{"compound": "palladium platinum silver sulfide Pd3PtAg2S6", "space_group": "No. 164", "system": "8 GPa", "method": "r2SCAN+SOC", "calculated minimum direct band gap [eV]": 0.498}
{"compound": "aluminum antimonide", "system": "3 GPa", "method": "PBEsol+D3(BJ)", "calculated minimum direct band gap [eV]": 1.843, "measured": "AlSb (F-43m) at ambient pressure: smallest direct gap 2.22 eV"}
{"compound": "Na2TeCl2Br4", "space_group": "No. 87", "method": "HSE06", "remark": "doubtful: it relaxed to a cell whose proportions differ from the given one's by over 8%", "calculated minimum direct band gap [eV]": 3.353, "hole eff. mass (directional harmonic avg.) [m_e]": 2.256}
{"compound": "CdMg3S2Te2", "space_group": "No. 6", "system": "(001)-plane biaxial strain: +1.5%", "method": "PBEsol", "calculated minimum direct band gap [eV]": 0.949}
{"compound": "AlBN2", "space_group": "No. 31", "method": "HSE06", "calculated minimum direct band gap [eV]": 5.988}
{"compound": "SbAsO4", "space_group": "No. 109", "system": "lattice fixed to that of RuAsO4", "method": "MS-B86bl", "calculated minimum direct band gap [eV]": 1.827}
{"compound": "Rb2YSbTe4", "space_group": "No. 10", "system": "lattice fixed to that of K2YSbTe4", "method": "rSCAN", "calculated minimum direct band gap [eV]": 1.529}
{"compound": "beryllium mercury cadmium selenide BeHgCdSe3", "space_group": "No. 44", "method": "r2SCAN", "calculated minimum direct band gap [eV]": 0.849}
{"compound": "magnesium cadmium zinc selenide Mg2CdZnSe4", "space_group": "No. 8", "system": "(001)-plane biaxial strain: +0.8%", "method": "DD-r2SCANH", "calculated minimum direct band gap [eV]": 3.233}
{"compound": "CsAu2Cl2I", "space_group": "No. 11", "method": "PBEsol", "calculated minimum direct band gap [eV]": 1.074}
{"compound": "LaPtSbO6", "space_group": "No. 149", "method": "HISS", "calculated minimum direct band gap [eV]": 5.402}
{"compound": "dicopper tin trisulfide", "space_group": "No. 44", "system": "(001)-plane biaxial strain: -1%", "method": "HSE06", "remark": "doubtful", "calculated minimum direct band gap [eV]": 0.620}
{"compound": "Al6P5As", "space_group": "P-4m2", "system": "+1.6% uniaxial strain along [001], other dimensions held", "method": "PBEsol", "calculated minimum direct band gap [eV]": 1.416}
{"compound": "La2O2Te", "space_group": "I4/mmm", "method": "M06-HF", "calculated minimum direct band gap [eV]": 8.026}
{"compound": "barium cyanamide", "space_group": "No. 166", "method": "PBEsol", "calculated minimum direct band gap [eV]": 3.821}
{"compound": "sodium lithium sulfide NaLiS", "space_group": "No. 216", "method": "HSE06", "calculated minimum direct band gap [eV]": 4.165}
{"compound": "CsKH2S2", "space_group": "Pm", "system": "-2% biaxial strain in the (100) plane", "method": "HSE06", "calculated minimum direct band gap [eV]": 4.103}
{"compound": "Sn2GeSi", "space_group": "C2", "system": "-1.2% uniaxial strain along [100]", "method": "HSEsol", "calculated minimum direct band gap [eV]": 0.542}
{"compound": "Hf2CN4", "space_group": "No. 164", "system": "+2% [0001] uniaxial strain", "method": "DD-PBE0", "calculated minimum direct band gap [eV]": 3.946}
{"compound": "CaGa2O4", "space_group": "Fd-3m", "method": "r2SCAN", "calculated minimum direct band gap [eV]": 3.595}
{"compound": "RbTlSb2S4", "space_group": "C2", "method": "r2SCANh+SOC", "calculated minimum direct band gap [eV]": 1.990}
{"compound": "AlPS3Se", "space_group": "No. 1", "method": "LDA", "calculated minimum direct band gap [eV]": 2.068}
{"compound": "lithium oxide", "space_group": "No. 225", "system": "+2.4% [110] uniaxial strain", "method": "PBE0", "calculated minimum direct band gap [eV]": 7.726}
{"compound": "Ba2GaO3Cl", "space_group": "No. 129", "method": "BEEF-vdW", "calculated minimum direct band gap [eV]": 1.921}
{"compound": "Cu2ZnCdV2O8", "space_group": "No. 12", "system": "(001)-plane biaxial strain: +4.5%", "method": "DD-RSH-CAM", "calculated minimum direct band gap [eV]": 4.172}
{"compound": "Sr2Ca2P2S", "space_group": "No. 139", "method": "LDA", "calculated minimum direct band gap [eV]": 0.982}
{"compound": "bismuth scandium telluride BiSc3Te6", "space_group": "No. 160", "method": "SCAN0", "calculated minimum direct band gap [eV]": 2.230}
{"compound": "lanthanum lutetium cobalt silicide LaLuCo2Si2", "space_group": "No. 74", "method": "HSE06", "remark": "doubtful", "calculated minimum direct band gap [eV]": 0.550}
{"compound": "Sc6AlN7", "space_group": "Immm", "system": "+1.6% biaxial strain in the (001) plane", "method": "optB86b-vdW", "remark": "doubtful: the gap is so narrow that the bands may be crossed or inverted", "calculated minimum direct band gap [eV]": 0.517}
{"compound": "silicon carbide", "space_group": "No. 44", "system": "(010)-plane biaxial strain: +1.5%", "method": "PBEsol", "calculated minimum direct band gap [eV]": 1.566, "measured": "unstrained SiC (3C, F-43m): smallest direct gap 6.0 eV (298 K)"}
{"compound": "anti-ReO3 copper nitride", "system": "+3% [111] uniaxial strain", "method": "HSE06", "calculated minimum direct band gap [eV]": 1.491, "elastic strain energy [meV/atom]": 2.478, "tension-positive uniaxial stress [GPa]": 1.946, "measured": "Cu3N (Pm-3m): smallest direct gap 2.21 eV (film, deposited in pure N2 at 3.5 Pa, Tauc plot)"}
{"compound": "Zn2InGa3O8", "space_group": "R-3m", "method": "M06-SX", "calculated minimum direct band gap [eV]": 4.239}